AM05 predicts that kesterite copper zinc tin sulfide (+1% uniaxial strain along [001]) has a calculated band gap E_g of 0.22 eV.
DFT-HSE06 predicts that K5AgS3 (P-62m, No. 189) has a calculated band gap E_g of 2.09 eV.
WC predicts that NaLaZr2O6 (Cm) has a calculated band gap E_g of 3.41 eV.
DFT-PBEsol predicts that GeSi11C2 (R3m) (+1.2% biaxial strain in the (0001) plane) has a calculated band gap E_g of 0.00 eV.
DFT-PBE gives Fe2PCl (P3m1, No. 156) (on the lattice of Co2PCl) a calculated band gap E_g of 0.00 eV.
PBE+SOC gives cubic calcium fluoride a calculated band gap E_g of 7.41 eV. In the lab, it shows a band gap of 12.0 eV.
PBE0@PBE gives InGa2N3 (I-4m2) (+1% uniaxial strain along [001]) a calculated band gap E_g of 2.39 eV.
DFT-PBEsol predicts that Y5Sb3 (P6_3/mcm, No. 193) (+1% uniaxial strain along [1-100]) has a calculated band gap E_g of 0.00 eV.
DFT-PBE gives Hf2Zr5N7 (C2/m) (-2.4% biaxial strain in the (010) plane) a calculated band gap E_g of 0.00 eV.
DFT-PBEsol predicts that Na2TaNbO6 (R3, No. 146) has a calculated band gap E_g of 2.57 eV.
DFT-PBEsol predicts that InGa2P3 (P3m1) has a calculated band gap E_g of 0.60 eV.
GFN1-xTB (tight binding) predicts that zinc blende SiGe (F-43m, No. 216) (+1.5% biaxial strain in the (001) plane, other dimensions held) has a calculated band gap E_g of 0.32 eV. Experimentally, Si0.5Ge0.5 (alloy, amorphous) has an optical gap of 1.45 eV (film, hydrogenated a-Si,Ge:H, about 50 at.% Ge, glow discharge, Tauc plot).